DFT results

PBEsol gives Zn7S4Se3 in R3m (R3m order with 14% unlike pairs) a formation energy of -0.74 eV per atom.
PBEsol gives KFe2P2 in I4/mmm (remark: doubtful) a density of states within about 0.2 eV of the Fermi level of 0.725 states/eV per atom.
PBEsol gives Al1 C4 Si1 W6 in P-6m2, no. 187 (on the lattice of Ti6AlSiC4) a calculated band gap of 0.00 eV.
PBEsol gives C1 Fe1 V1 in P3m1, no. 156 (at 8 GPa) a calculated band gap of 0.00 eV.
PBE predicts that ordered Sn0.5Ge0.5O2 in Pmn21, no. 31 (remark: doubtful: it includes the strain energy of another functional's geometry) has a formation energy of -1.51 eV per atom.
PET-OMat-S+D3(BJ) (machine-learned potential) gives BaMg2Sb2 in P-3m1 a formation energy of -0.74 eV per atom.
PBEsol predicts that Ag5 Bi3 Sb4 in Pmm2, no. 25 has a formation energy of 0.12 eV per atom.
PBEsol predicts that Co1 Fe3 Ni7 Pd1 in Pmm2, no. 25 (+1.5% biaxial strain in the (001) plane, other dimensions held) has a density of states within about 0.4 eV of the Fermi level of 0.851 states/eV per atom, a spin polarisation near the Fermi level of -57.67 %, a largest spin moment on one atom of 2.958 μB, an energy relative to the unstrained cell of 6.776 meV/atom and a mean in-plane stress, positive in tension of 6.653 GPa.
PBE predicts that C3 Sc1 Zr2 in I4/mmm, no. 139 (+1.5% biaxial strain in the (110) plane) has a calculated band gap of 0.00 eV.
r2SCAN predicts that Mg1 O4 Sr3 in P4/mmm, no. 123 (on the lattice of Ca3MgO4) has a shear modulus (Hill average) of 80.40 GPa, a Young's modulus (Hill average) of 214.5 GPa, an elastic constant C11 of 321.0 GPa, an elastic constant C12 of 223.0 GPa and an elastic constant C13 of 100.2 GPa.
HSE06 gives phenacite-type Ge3N4 (started as P63) a calculated smallest direct gap of 3.368 eV.
PBE0@PBE predicts that As1 K1 O2 in Pbcm, no. 57 (-2% biaxial strain in the (100) plane) has a calculated smallest direct gap of 5.763 eV.
MACE-MPA-0 (machine-learned potential) predicts that AlB2-type HfB2 (+1.6% uniaxial strain along [0001], other dimensions held) (remark: without LO-TO splitting) has a highest zone-center phonon frequency of 724 cm⁻¹.
r2SCAN+D3(BJ) gives trigonal Te in P3121, no. 152 (at 6 GPa) a lowest optical phonon at the zone centre (negative if imaginary) of 90.04 cm⁻¹.
PBEsol predicts that Cd1 Lu2 Pd2 in P4/mbm, no. 127 (remark: doubtful) has a density of states within about 0.2 eV of the Fermi level of 0.752 states/eV per atom.
r2SCAN predicts that Pt3PdGe2Si2 in Pm (at 4 GPa) has a volume of 15.4 Å³ per atom.
PET-OMAD-S (machine-learned potential) gives Cd4S3Se in C2/m (-1.5% biaxial strain in the (001) plane) a volume of 20.0 Å³ per atom.
PBE0 predicts that Hg1 Mg1 Se1 Te1 in R3m, no. 160 has a calculated band gap of 1.53 eV.
GLLB-SC predicts that Al1 As6 In5 in P-4m2, no. 115 (at 6 GPa) has a hole mass (harmonic mean over directions) of 0.124 m_e.
PBE gives B1 Fe5 Si2 in I4/mcm, no. 140 a formation energy of -0.35 eV per atom.
PET-OMat-S (machine-learned potential) gives As2 Ca1 Pd2 in I4/mmm, no. 139 (-4.5% biaxial strain in the (001) plane) a volume of 18.7 Å³ per atom.
PBE predicts that Ruddlesden-Popper Ba2SnO4 (remark: without LO-TO splitting) has a highest zone-center phonon frequency of 557 cm⁻¹.
PBE+D3(BJ) predicts that Cd1 F1 Hg1 P1 in P-6m2, no. 187 has a volume of 21.4 Å³ per atom.
In experiments on Au1 Hf2 (I4/mmm), the volume is 20.19 Å³/atom (diffraction). LDA gives Au1 Hf2 in I4/mmm, no. 139 a volume of 19.3 Å³ per atom.